First-principles data

r²SCAN gives holmium monoantimonide (space group Fm-3m, no. 225) a DOS within ~0.2 eV of EF of 0.481 states/eV per atom, an avg. Fermi velocity vF of 1.174 10⁵ m/s, a spin polarisation of the electronic states near the Fermi level of -72.06 % and a maximum local spin moment of 3.826 μB. When it is measured, the ordered moment is 9.3 μB (for Ho).

SevenNet-l3i5+D3(BJ) (machine-learned potential) predicts that Br1 Cl3 Li1 Na3 (space group Imm2, no. 44) has a mean atomic volume of 27.4 Å^3/atom.

r²SCAN predicts that a sheet of Sb2AsPO8 has a lattice parameter along the a axis of 4.848 Å, a b-axis lattice constant of 6.844 Å, a mean NN distance of 1.676 Å and an out-of-plane distance between the outermost atoms of 3.220 Å.

PET-OMAD-S (machine-learned potential) gives N2 Ta1 V1 (space group P-6, no. 174) a compression modulus of 297 GPa.

GGA-PBEsol predicts that Ta2 W1 (space group Fmmm, no. 69) has a lattice parameter along the a axis of 3.221 Å, a b-axis lattice constant of 4.614 Å, a lattice parameter c of 13.63 Å, a ρ_calc of 17.89 g/cm³, a mean NN distance of 2.750 Å and a minimum first-shell coordination distance d_min of W of 2.750 Å.

PET-OMat-S+D3(BJ) (machine-learned potential) gives InAl2N3 (space group Cm) (-0.8% biaxial strain in the (100) plane) a mean atomic volume of 11.9 Å^3/atom.

PET-OMAD-S (machine-learned potential) predicts that tungsten mononitride (space group P63mc, no. 186) (+3% shear strain between [0001] and [1-100]) has a strain energy per atom of 2.902 meV per atom and a stress in shear of 3.073 GPa.

GGA-PBEsol predicts that Co1 Ni1 Ru1 Si6 (space group P3m1, no. 156) (+2% uniaxial strain along [1-100]) has a DOS within ~0.2 eV of EF of 0.347 states/eV per atom, a strain energy per atom of 2.338 meV per atom and a longitudinal stress in uniaxial tension (+) or compression (−) of 2.747 GPa.

MACE-MPA-0 (machine-learned potential) predicts that gamma-titanium monohydride (space group P42/mmc, no. 131) (+2.4% biaxial strain in the (001) plane, other dimensions held) (remark: without LO-TO splitting) has a highest-frequency Γ mode without LO–TO splitting of 1345 1/cm.

EAM (force field) predicts that Fe3PtNi8 (space group Pmmm) (+3% biaxial strain in the (001) plane) has a mean atomic volume of 11.3 Å^3/atom.

GGA-PBE predicts that C5 Mo1 Ta3 V1 (space group R3m, no. 160) has a lattice parameter along the a axis of 3.118 Å, a lattice parameter c of 37.95 Å, a ρ_calc of 11.69 g/cm³ and a mean NN distance of 2.191 Å.

DFT-LDA gives Ga5AlP5As (space group Cm) a lattice parameter along the a axis of 12.95 Å, a b-axis lattice constant of 3.832 Å, a lattice parameter c of 10.90 Å, a ρ_calc of 4.133 g/cm³, a mean NN distance of 2.297 Å and a lattice parameter β (conventional cell) of 116.0 degrees.

GW (G0W0@PBE) gives Al1 In1 P1 Sb1 (space group Pmm2, no. 25) (-2% biaxial strain in the (001) plane) a theoretical lowest direct bandgap of 0.641 eV.

GGA-PBE gives TiIrAl (space group P3m1) an elastic stiffness constant C13 of 109.3 GPa, an elastic stiffness constant C33 of 317.6 GPa, an elastic stiffness constant C44 of 39.25 GPa, a Hill-averaged Poisson ratio of 0.351, a longitudinal wave velocity of the polycrystalline aggregate of 4.929 km/s and a polycrystalline shear wave velocity of 2.363 km/s.

revTPSS predicts that NiAuIn2 (space group P2/m) has a DOS within ~0.4 eV of EF of 0.375 states/eV per atom.

GGA-PBEsol predicts that Ni5 Pd3 Si8 (space group Cm, no. 8) (+3% uniaxial strain along [001], other dimensions held) has a DOS within ~0.4 eV of EF of 0.319 states/eV per atom.

HSE gives GaAlPSb (space group R3m) (-3% biaxial strain in the (10-10) plane) (remark: doubtful: the step to a band edge, which was taken from another method's bands, may not hold here) a theoretical Eg of 0.61 eV.

PBE+U gives Cl1 F1 Pb1 (space group F-43m, no. 216) a mean atomic volume of 24.0 Å^3/atom. Experimentally, Cl1 F1 Pb1 (P4/nmm) has a volume of 20.40 Å³/atom (diffraction).

DFT-LDA predicts that H1 Se1 Y1 (space group P-6m2, no. 187) (+0.5% biaxial strain in the (0001) plane) has a hole eff. mass (directional harmonic avg.) of 0.194 m_e.

HSE06@PBE gives Mg1 O8 W2 Zn1 (space group P2, no. 3) (-1.2% uniaxial strain along [001]) a theoretical lowest direct bandgap of 5.017 eV.

GGA-PBEsol gives Mo5 N6 Zr1 (space group C2/m, no. 12) a mean atomic volume of 10.1 Å^3/atom.

PBEsol+SOC predicts that face-centered cubic palladium has a DOS within ~0.2 eV of EF of 2.183 states/eV per atom and an avg. Fermi velocity vF of 2.744 10⁵ m/s.

GGA-PBEsol gives Mn1 O6 Sr2 Zr1 (space group P4/mmm, no. 123) a ρ_calc of 5.501 g/cm³, a mean NN distance of 2.092 Å, a lattice parameter along the a axis of 4.010 Å, a lattice parameter c of 7.836 Å and an average of the 6 shortest interatomic distances from the Zr site of 2.033 Å.

GGA-PBEsol predicts that Fe3 N1 V1 (space group P4/mmm, no. 123) (-1.5% biaxial strain in the (110) plane) (remark: doubtful) has a strain along the (110) plane normal of 1.104 %.

r²SCAN predicts that CuInSSe (space group Pmm2) (-2.25% uniaxial strain along [100]) (remark: without LO-TO splitting) has a highest-frequency Γ mode without LO–TO splitting of 290 1/cm.

DFT-LDA predicts that B3 Co1 Ni2 (space group C2/m, no. 12) has a DOS within ~0.4 eV of EF of 0.387 states/eV per atom.

r²SCAN gives ZrGe2SiO8 (space group C2/m) a hole eff. mass (directional harmonic avg.) of 1.629 m_e.

GFN1-xTB (tight binding) predicts that a two-dimensional structure of S1 Se1 W1 (+3.2% biaxial strain in its plane) has a hole eff. mass (directional harmonic avg.) of 0.971 m_e, a strain energy per atom of 24.00 meV per atom and an average in-plane stress (tensile positive) of 3.708 N/m.

PET-OMat-S (machine-learned potential) predicts that Ir2 S7 Sr3 (space group C2/m, no. 12) has a lowest optical-branch frequency at the BZ center (negative for an imaginary mode) of -146.9 1/cm.

PET-OMat-S (machine-learned potential) predicts that calcium thioaluminate (space group Fd-3m, no. 227) has a Hill-averaged shear modulus GH of 10.25 GPa, a modulus of elasticity (Hill average) of 29.33 GPa, an elastic stiffness constant C11 of 75.63 GPa, an elastic stiffness constant C12 of 67.53 GPa, an elastic stiffness constant C44 of 18.74 GPa and a Hill-averaged Poisson ratio of 0.430.

GGA-PBE predicts that Ge7 Sn1 (space group P3m1, no. 156) has a ρ_calc of 5.124 g/cm³, a mean NN distance of 2.516 Å, a lattice parameter along the a axis of 4.149 Å, a lattice parameter c of 13.63 Å and an average of the 4 shortest interatomic distances from the Sn site of 2.625 Å.

DFT-LDA predicts that Mo1 Se1 Te1 (space group P-6m2, no. 187) (remark: without LO-TO splitting) has a highest-frequency Γ mode without LO–TO splitting of 336 1/cm.